DFT results

According to r2SCAN+rVV10, monoclinic Cs2Rb2Sb2O5 (Cm, no. 8) has an electron band mass of 1.60 m₀.
According to r2SCAN shifted to the HSE06 gap, KLi6IrO6 (R-3m) has an ordinary refractive index at 589 nm of 2.34 and a real part of the refractive index for E ∥ c at 589 nm of 2.14.
At the r²SCAN level, monoclinic ordered ScHf0.5Zr0.5As2 (P2/m, no. 10) shows a PDOS(E_F) of scandium 3d orbitals per eV per atom of Sc of 0.48, a PDOS(E_F) of hafnium 5d orbitals per eV per atom of Hf of 0.76, a PDOS(E_F) of zirconium 4d orbitals per eV per atom of Zr of 1.04, a PDOS(E_F) of arsenic 4s orbitals per eV per atom of As of 0.007 and a PDOS(E_F) of arsenic 4p orbitals per eV per atom of As of 0.11.
According to r2SCAN+U, triclinic AmVSiO5 (P-1, no. 2) has an EFG V_zz (Si) of 0.79 ×10²¹ V/m² and a η_Q(Si) of 0.54.
According to r²SCAN, orthorhombic HfZr2Ir2In3 (Amm2, no. 38) has a ρλ along the worst axis of 52.8 ×10⁻¹⁶ Ω m².
According to r2SCAN+rVV10, trigonal KAgTcCl6 (P-31c, no. 163) has a cell volume per atom of 27 A^3/atom.
According to r²SCAN, Tl2TiGe3O9 (P63/m) has an electron band mass of 1.10 m₀.
At the r²SCAN level, tetragonal La12ZrIn3 (P4/mmm, no. 123) shows a d_NN(La–In) of 3.57 Å, a NN La–La separation of 3.57 Å and a d_NN(La–Zr) of 3.57 Å.
According to r²SCAN, orthorhombic Fe5Pd6Pt (Immm, no. 71) has a ρλ along the worst axis of 14.4 ×10⁻¹⁶ Ω m² and a current spin polarization of 70 %.
At the r2SCAN+rVV10 level, Cs2Sn2O3 (Pnma) shows a calculated lowest direct energy gap with spin–orbit effects of 2.89 eV.
At the r2SCAN+rVV10 level, BaCu2Sb4 (Fddd) shows a 5p orbital population per Ba atom (occupied states) of 6.0, a barium 5p band centre (filled states only, Fermi level at zero) of -14.52 eV, a 3d orbital population per Cu atom (occupied states) of 9.8, a copper 3d band centre (filled states only, Fermi level at zero) of -3.30 eV, a 5s orbital population per Sb atom (occupied states) of 1.7 and an antimony 5s band centre (filled states only, Fermi level at zero) of -9.73 eV.
At the r²SCAN level, tetragonal MnPd5Si (P4/mmm, no. 123) shows a d ln M/d ln V of 0.26 and a bulk modulus of 166 GPa.
According to r²SCAN, orthorhombic ScNiSn2 (Cmcm, no. 63) has a Re ε_r at 633 nm wavelength of 4.1 and a dielectric loss factor ε″ at 633 nm wavelength of 21.
At the r²SCAN level, tetragonal Hf2PdGa2 (P4/mbm, no. 127) shows a mean atoms-in-molecules (AIM) charge on Hf of 1.44 e, a mean atoms-in-molecules (AIM) charge on Pd of -1.21 e and a mean atoms-in-molecules (AIM) charge on Ga of -0.84 e.
According to r²SCAN, B2 YRh (Pm-3m) has a CIE 1976 lightness of 72, a CIELAB red-green coordinate a* of 7, a CIE b* of 15 and a colour coordinate C* (CIELAB) of 17.
According to r²SCAN, Cu2ZnAl (P4/mmm) has a PDOS(E_F) of copper 3d orbitals per eV per atom of Cu of 0.048, a PDOS(E_F) of zinc 3d orbitals per eV per atom of Zn of 0.006 and a PDOS(E_F) of aluminum 3p orbitals per eV per atom of Al of 0.25.
According to r2SCAN+rVV10, tetragonal SrScBi (I4/mmm, no. 139) has an absolute local spin moment on Sc including SOC of 0.58 Bohr magnetons and a net spin moment with SOC of 0.88 μB per formula unit.
At the r²SCAN level, orthorhombic SrPd5Ga2 (Immm, no. 71) shows a C11 of 143 GPa, a C12 of 82.7 GPa, a C13 of 82.6 GPa, a C22 of 195 GPa, a C23 of 94.7 GPa and a C33 of 154 GPa.
At the r2SCAN+U shifted to the HSE06 gap level, rhombohedral Li4Fe3AlO8 (R-3m, no. 166) shows an absorption threshold for vertical transitions at α = 1 μm⁻¹ of 3.74 eV, a calculated absorption edge offset above E_g of 0.80 eV, an absorption threshold for vertical transitions at α = 10 μm⁻¹ of 4.33 eV, an α_dir(589 nm) of 0.00 per μm and a limiting efficiency of a 0.5-micrometre-thick solar cell based on the direct absorption spectrum of 1.2 %.
At the GW (G0W0 from r2SCAN) level, elpasolite Cs2KBiF6 shows a calculated band gap E_g of 8.3 eV.
At the r2SCAN shifted to the HSE06 gap level, monoclinic Nd(SH)2Cl (P21/m, no. 11) shows a refractive index n (λ → ∞) of 2.07, a clamped-ion dielectric permittivity ε(∞) of 4.28, a n(589 nm) of 2.13, a long-wavelength refractive-index anisotropy of 0.023, a birefringence Δn at 589 nm of 0.032 and a ν_d of 24.
According to r2SCAN+rVV10, monoclinic C2H3KS3 (P21/c, no. 14) has a cell volume per atom of 17 A^3/atom. In experiments on it, the volume is 17.98 Å³/atom (200 K, diffraction).
According to r2SCAN+rVV10, tetragonal ordered BaSe0.5S0.5 (I41/amd, no. 141) has a mean atoms-in-molecules (AIM) charge on Ba of 1.45 e, a mean atoms-in-molecules (AIM) charge on Se of -1.43 e and a mean atoms-in-molecules (AIM) charge on S of -1.47 e.
According to r²SCAN, K3Zn2PtO6 (C2/m) has a cell volume per atom of 13 A^3/atom.
At the r2SCAN+U level, monoclinic LiCuF3 (Cc, no. 9) shows an EFG V_zz (Li) of 0.068 ×10²¹ V/m², a η_Q(Li) of 0.61, a modulus of the lithium nuclear quadrupole coupling e²Qq/h of 0.066 MHz, a highest Li NQR frequency of 0.035 MHz, an EFG V_zz (Cu) of -23.2 ×10²¹ V/m² and a η_Q(Cu) of 0.59.
At the r²SCAN level, monoclinic Hf3Mn2Ga4 (C2/m, no. 12) shows a 4p orbital population per Ga atom (occupied states) of 2.5 and a gallium 4p band centre (filled states only, Fermi level at zero) of -3.28 eV.
At the r²SCAN level, cubic Cu2TiGa (F-43m, no. 216) shows a 4p orbital population per Ga atom (occupied states) of 2.8 and a gallium 4p band centre (filled states only, Fermi level at zero) of -3.59 eV.
According to r²SCAN, Y3InO (I4/mmm) has a μ_In of -0.04 Bohr magnetons.
According to r²SCAN, EuAgAs (P63/mmc) has a shear modulus μ of 34.7 GPa, an elastic modulus of 86.8 GPa, a Poisson's ratio of 0.25, a density of 7.83 g/cm3, a bulk modulus of 53.9 GPa and a universal anisotropy of 0.40. Experimentally, it has a density of 7.76 g/cm³ (Ni2In type, single crystal, X-ray density, X-ray diffraction).
At the r²SCAN level, hexagonal La6AuAl2 (P-62m, no. 189) shows a N(E_F) with SOC of 1.21 per eV per atom.
At the r²SCAN level, L12 ScGa3 (Pm-3m, no. 221) shows a C11 of 147 GPa, a C12 of 51.4 GPa and a C44 of 35.6 GPa.
According to r²SCAN, Rb6PoO6 (R-3) has a calculated band gap E_g of 1.6 eV.